[DFT-PBE] monoclinic AlGaO3: density = 4.710 g/cm³, mean distance to the nearest neighbour = 1.866 Å, lattice constant a = 12.16 Å, lattice constant b = 2.992 Å, lattice constant c = 5.785 Å, β of the conventional cell = 104.3 °
[SevenNet-0 (machine-learned potential)] 2H-barium manganite [No. 194], (10-10)-plane biaxial strain: -2% (remark: not the ground state): volume = 14.0 Å³ per atom; vs experiment: unstrained BaMnO3 (P63/mmc): volume = 13.54 Å³/atom (diffraction)
[DFT-PBE] ordered Ge0.375Si0.625 [No. 35], at p = 6 GPa: lattice constant a = 7.709 Å, lattice constant b = 7.720 Å, lattice constant c = 5.454 Å, density = 3.666 g/cm³, mean distance to the nearest neighbour = 2.347 Å, shortest distance from Ge to its first shell of neighbours = 2.372 Å
[DFT-r2SCAN] tetragonal cesium superoxide [No. 139], (001)-plane biaxial strain: -2%: volume = 22.2 Å³ per atom; vs experiment: unstrained CsO2 (I4/mmm): volume = 24.55 Å³/atom (diffraction)